Computed values

Within hybrid DFT (HSE06), MnO$_6$Pt$_3$ (Cmmm) (remark: not the ground state) is found to have a calculated maximum bandgap in the neighbourhood of the Fermi energy of 1.163 eV, a calculated gap between the highest occupied and lowest unoccupied levels of 1.163 eV and a largest on-site spin moment of 4.595 Bohr magnetons. Cd2HgTe3 (Cm) was studied in hybrid DFT (HSE06), where its calculated maximum bandgap in the neighbourhood of the Fermi energy equals 1.021 eV and its calculated gap between the highest occupied and lowest unoccupied levels equals 1.021 eV. A neutral Al-on-In antisite in In2Ga4AlSb7 (Imm2) (28-atom cell) was studied in hybrid DFT (HSE06), where its calculated maximum bandgap in the neighbourhood of the Fermi energy equals 0.746 eV and its calculated gap between the highest occupied and lowest unoccupied levels equals 0.746 eV. Within hybrid DFT (HSE06), a substitutional Ga impurity at the Si site (site 2 of 4) in Ge$_2$Si (Cm) (4.17% Ga) is found to have a calculated maximum bandgap in the neighbourhood of the Fermi energy of 0.690 eV and a calculated gap between the highest occupied and lowest unoccupied levels of 0.000 eV. Within OFR2, BeHgZn2Te4 (I-4) is found to have a calculated maximum bandgap in the neighbourhood of the Fermi energy of 1.216 eV and a calculated gap between the highest occupied and lowest unoccupied levels of 1.216 eV. Within DFT (LDA), a neutral Te-on-At antisite (5-fold site) in Rb2TeAt6 (I4/m) (36-atom cell) is found to have a calculated maximum bandgap in the neighbourhood of the Fermi energy of 0.856 eV and a calculated gap between the highest occupied and lowest unoccupied levels of 0.000 eV. A neutral H vacancy in BiGaHRb (P3m1) (36-atom cell) was studied in hybrid DFT (HSE06) (remark: doubtful: the moment doesn't fit the electron count, so bands are partly filled on this k-mesh), where its calculated maximum bandgap in the neighbourhood of the Fermi energy equals 0.202 eV, its calculated gap between the highest occupied and lowest unoccupied levels equals 0.000 eV, its total spin moment per cell equals 0.750 Bohr magnetons and its largest on-site spin moment equals 0.146 Bohr magnetons. monoclinic GeKS₄Y (#4) was studied in mBJ, where its calculated maximum bandgap in the neighbourhood of the Fermi energy equals 3.452 eV and its calculated gap between the highest occupied and lowest unoccupied levels equals 3.452 eV. As measured, it has a band gap of 3.15 eV.